When anti-Ruddlesden–Popper Ca<sub>4</sub>As<sub>2</sub>O (I4/mmm, No. 139) (-1% uniaxial strain along [001]) is calculated with MACE-MPA-0 (machine-learned potential), the energy difference ΔE with respect to the unstrained lattice is 0.644 meV/atom and the uniaxial stress (+ tensile, − compressive) is -0.896 GPa. Experimentally, Sn (I41/amd) has a volume of 27.05 Å³/atom (diffraction). When lonsdaleite-type tin is calculated with DFT (PBE), the cell volume per atom is 36.7 Å³ per atom. Experiment gives Ga2AlN3 (alloy, P63mc) a band gap of 4.09 eV (film, photoluminescence peak). When Ga<sub>2</sub>AlN<sub>3</sub> (P3m1, No. 156) is calculated with GW (G₀W₀@PBE), the theoretical energy band gap is 3.63 eV. When Hf5ZrN6 (P-6m2) is calculated with r2SCAN meta-GGA, the electronic density of states near the Fermi level (within about 0.4 eV) is 0.232 states/eV per atom. When In<sub>4</sub>Te<sub>2</sub>SeS (Cm, No. 8) is calculated with PET-OMat-S (machine-learned potential), the heat of formation is -0.37 eV/atom. We ran DFT-LDA on HfFe<sub>6</sub>Ga<sub>6</sub> (Immm, No. 71) (+3% biaxial strain in the (001) plane, other dimensions held) and found that its electronic density of states near the Fermi level (within about 0.4 eV) is 0.686 states/eV per atom, its electron spin polarization in an energy window around E<sub>F</sub> is -28.84 %, its largest atomic spin magnetic moment is 1.754 μB, its energy difference ΔE with respect to the unstrained lattice is 26.89 meV/atom and its avg. in-plane stress (+ = tension) is 10.73 GPa. When Ga3AlN4 (alloy, P63mc) is measured, the band gap is 3.95 eV (film, 106 nm, 300 K, spectroscopic ellipsometry). When Ga<sub>3</sub>AlN<sub>4</sub> (P3m1, No. 156) (-2.25% uniaxial strain along [0001]) is calculated with GW (G₀W₀@PBE), the theoretical energy band gap is 3.43 eV. When Pb<sub>4</sub>SnS<sub>3</sub>Se<sub>2</sub> (I4mm, No. 107) is calculated with r2SCAN meta-GGA, the a is 4.263 Å, the cell parameter along the c axis is 30.29 Å, the ρ is 7.249 g/cm³, the average distance from each atom to its closest neighbor is 2.892 Å, the minimum first-shell coordination distance d<sub>min</sub> of Sn is 2.738 Å and the longest Sn–X distance (X = first-shell neighbor) is 3.263 Å.